First-principles data

In the lab, unstrained IrNb (P4/mmm) shows a volume of 15.68 Å³/atom (diffraction). DFT-r2SCAN predicts that L10 IrNb ([100] axis strained uniaxially by -0.5%) has a volume of 15.8 Å³ per atom.
PET-OMAD-S (machine-learned potential) predicts that Na2HgS2 [I4/mmm] has a volume of 25.6 Å³ per atom.